{"formula": "Tl2LiO2F3", "sg": "P-3m1", "xc": "r2SCAN+rVV10", "volume per atom [Å³/atom]": 18.1}
{"formula": "Cu7O8", "sg": "P2/m", "xc": "r2SCAN", "volume per atom [Å³/atom]": 11.8}
{"formula": "MgSr2Sb2", "sg": "Cmc21", "case": "no spin", "xc": "PBE", "volume per atom [Å³/atom]": 34.6}
{"formula": "NaPF6 (sodium hexafluorophosphate)", "sg": "Ia-3", "xc": "r2SCAN0", "volume per atom [Å³/atom]": 11.3, "measured": "NaPF6 (Fm-3m): volume = 13.79 Å³/atom (diffraction)"}
{"formula": "Gd6N3Cl4F5", "sg": "P-4m2", "xc": "r2SCAN", "volume per atom [Å³/atom]": 16.6}
{"formula": "Zn2CaF6", "sg": "Aea2", "xc": "r2SCAN", "volume per atom [Å³/atom]": 12.1}
{"formula": "UZrO4", "sg": "P-1", "xc": "r2SCAN", "volume per atom [Å³/atom]": 13.0}
{"formula": "ZnCa3", "sg": "Cmcm", "xc": "r2SCAN", "volume per atom [Å³/atom]": 34.4}
{"formula": "InFe3V2", "sg": "P-3m1", "xc": "PBEsol", "volume per atom [Å³/atom]": 12.5}
{"formula": "BeCoAs", "sg": "Pnma", "xc": "r2SCAN", "volume per atom [Å³/atom]": 11.4}
{"formula": "Hg9O6Br2", "sg": "P-1", "xc": "r2SCAN+D4", "volume per atom [Å³/atom]": 20.1}
{"formula": "AgCaO2", "sg": "C2/m", "xc": "r2SCAN", "volume per atom [Å³/atom]": 13.7}
{"formula": "Ni2BeSi", "sg": "Fm-3m", "xc": "r2SCAN", "volume per atom [Å³/atom]": 9.8}
{"formula": "BiAuPd2", "sg": "Fm-3m", "xc": "r2SCAN", "volume per atom [Å³/atom]": 18.2}
{"formula": "BeNi2V", "sg": "Fm-3m", "case": "no spin", "xc": "r2SCAN", "volume per atom [Å³/atom]": 10.5}
{"formula": "FeGa2Se4", "sg": "P-42m", "xc": "r2SCAN+rVV10", "volume per atom [Å³/atom]": 23.8}